{"compound": "Mo2Fe2SiAs", "space_group": "Pmc21", "method": "r2SCAN", "formation energy [eV atom⁻¹]": -0.15}
{"compound": "YZrO2N", "space_group": "P63cm", "method": "r2SCAN", "formation energy [eV atom⁻¹]": -3.16}
{"compound": "Cu2WS7", "space_group": "Cm", "method": "r2SCAN+D4", "formation energy [eV atom⁻¹]": -0.35}
{"compound": "GaNbO3", "space_group": "Pc", "method": "r2SCAN", "formation energy [eV atom⁻¹]": -2.36}
{"compound": "CaFe2TeO6", "space_group": "Cmc21", "method": "r2SCAN+U", "formation energy [eV atom⁻¹]": -1.84}
{"compound": "CsScGeS4", "space_group": "I222", "method": "r2SCAN+rVV10", "formation energy [eV atom⁻¹]": -1.29}
{"compound": "Co3Au", "space_group": "Pccm", "method": "r2SCAN", "formation energy [eV atom⁻¹]": 0.02}
{"compound": "ZrSe4", "space_group": "P21", "method": "r2SCAN+rVV10", "formation energy [eV atom⁻¹]": -0.93}
{"compound": "MgRu2O6", "space_group": "Pbcn", "method": "r2SCAN+rVV10", "formation energy [eV atom⁻¹]": -1.53}
{"compound": "CuCo2S4", "space_group": "Fd-3m", "method": "r2SCAN", "formation energy [eV atom⁻¹]": -0.52}
{"compound": "Y2Cu5Bi", "space_group": "Pmm2", "method": "r2SCAN", "formation energy [eV atom⁻¹]": -0.35}
{"compound": "Gd2RuO5", "space_group": "Pnma", "method": "r2SCAN", "formation energy [eV atom⁻¹]": -2.67}
{"compound": "Si2B2O7", "space_group": "C2", "system": "without spin polarization", "method": "r2SCAN", "formation energy [eV atom⁻¹]": -2.50}
{"compound": "LiTi3Te6", "space_group": "P-3m1", "method": "r2SCAN+rVV10", "formation energy [eV atom⁻¹]": -0.89}
{"compound": "Ti4In3B2", "space_group": "Cmmm", "method": "r2SCAN", "formation energy [eV atom⁻¹]": -0.48}
{"compound": "Zn2Nb2Te5", "space_group": "Cm", "method": "r2SCAN+rVV10", "formation energy [eV atom⁻¹]": -0.42}
{"compound": "Y3Sc4Rh6B8", "space_group": "P6/mmm", "method": "r2SCAN", "formation energy [eV atom⁻¹]": -0.82}
{"compound": "Y2NiSnSe6", "space_group": "Pbcn", "method": "r2SCAN+rVV10", "formation energy [eV atom⁻¹]": -1.25}
{"compound": "In7Si2", "space_group": "Cmce", "method": "r2SCAN", "formation energy [eV atom⁻¹]": 0.04}
{"compound": "Mn2HSBr", "space_group": "I4mm", "method": "r2SCAN+rVV10", "formation energy [eV atom⁻¹]": -0.66}
{"compound": "LaRuF7", "space_group": "P2/c", "method": "r2SCAN+rVV10", "formation energy [eV atom⁻¹]": -3.08}
{"compound": "Zn3RuO5", "space_group": "Pnma", "method": "r2SCAN", "formation energy [eV atom⁻¹]": -1.41}
{"compound": "CaCeEuYBi2Au2O12", "space_group": "P1", "method": "PBEsol", "formation energy [eV atom⁻¹]": -2.03}
{"compound": "SrZn2O3", "space_group": "Immm", "method": "r2SCAN", "formation energy [eV atom⁻¹]": -2.06}
{"compound": "Fe3Al4Si", "space_group": "C2/c", "method": "r2SCAN", "formation energy [eV atom⁻¹]": -0.03}
{"compound": "InAl4As5", "space_group": "C2", "method": "r2SCAN+rVV10", "formation energy [eV atom⁻¹]": -0.56}
{"compound": "LaTiSbS6", "space_group": "P21/m", "method": "r2SCAN+rVV10", "formation energy [eV atom⁻¹]": -1.20}
{"compound": "Cu2Mo2S5", "space_group": "P-1", "method": "r2SCAN+rVV10", "formation energy [eV atom⁻¹]": -0.71}
{"compound": "Sb4Se5S", "space_group": "P21/m", "method": "r2SCAN+rVV10", "formation energy [eV atom⁻¹]": -0.28}
{"compound": "Bi2Mo2O7", "space_group": "Fd-3m", "method": "r2SCAN+rVV10", "formation energy [eV atom⁻¹]": -1.74}
{"compound": "rock-salt LaSb", "space_group": "Fm-3m", "lab value": "formation enthalpy = -261.1 kJ/mol (300 K, direct-reaction isoperibol calorimetry)", "method": "r2SCAN", "formation energy [eV atom⁻¹]": -1.53}
{"compound": "Dy3CuSiS7", "space_group": "P63", "method": "r2SCANh", "formation energy [eV atom⁻¹]": -1.82}